cubic At1 Ba1 Na1 O6 Sr1 [F4̄3m] by PET-MAD-S 1.6+D3(BJ) (machine-learned potential) => bulk modulus 89 GPa
cubic perovskite BZO by PBEsol0 => theoretical largest energy gap near the Fermi level 5.446 eV, theoretical electronic gap between occupied and empty levels 5.446 eV; vs experimental value: band gap = 5.02 eV (powder, diffuse reflectance)
trigonal Cu₈In₃Sn intermetallic [P3m1], neutral V_Cu center (site 3 of 4), 36-atom supercell, referenced to the pure elements by r2SCAN+D3(BJ)-ATM => ΔEf 0.75 eV
triclinic YNi₃Cu₉ intermetallic [P1̄] by BEEF-vdW => mean density of states in a window of roughly ±0.4 eV centred on EF 0.510 states/eV per atom
orthorhombic Ag2 Ge1 S4 Sb1 [Pmn2₁] by r2SCAN+D3(BJ)-ATM => V/N 22.0 Å³ per atom
rhombohedral BaMg₂Ag₂Ga₂ intermetallic [R3̄m], (101̄1) surface plane, film 7.8 angstroms in thickness by r2SCAN+SOC => mean density of states in a window of roughly ±0.2 eV centred on EF 0.535 states/eV per atom
RhAsS [Pmn21], (100) surface, 9.1 Å film by SOGGA (remark: doubtful: it includes the strain energy of another functional's geometry) => E_surf 1.63 J m⁻²
trigonal Au6 Bi2 Ge1 [P3̄m1] by LDA => mean density of states in a window of roughly ±0.2 eV centred on EF 0.331 states/eV per atom
γ-Ge3N4 [Fd-3m], Ta substituting for Ge (4-fold site), 1 in 12 by HSE06 => theoretical largest energy gap near the Fermi level 2.886 eV
trigonal KAgZrF₆ (potassium silver zirconium fluoride) [P312], neutral Hᵢ center, 27-atom supercell by HSE06 => theoretical largest energy gap near the Fermi level 3.306 eV, theoretical electronic gap between occupied and empty levels 1.735 eV, total magnetic moment per cell 1 Bohr magnetons, maximum spin magnetic moment on a single atom 0.205 Bohr magnetons
tetragonal Y₂NiZn₇ intermetallic [P4̄m2], neutral V_Zn center (site 5 of 5), 30-atom supercell, referenced to the pure elements by MACE-MPA-0 (machine-learned potential) => ΔEf 0.80 eV
orthorhombic MgSc₃In intermetallic [Cmcm] by r2SCAN => length of lattice vector a 4.728 Å, length of lattice vector b 20.67 Å, unit cell dimension c 4.725 Å, ρ_calc 3.940 g/cc, average nearest-neighbor distance 3.094 Å, min. internuclear distance 3.083 Å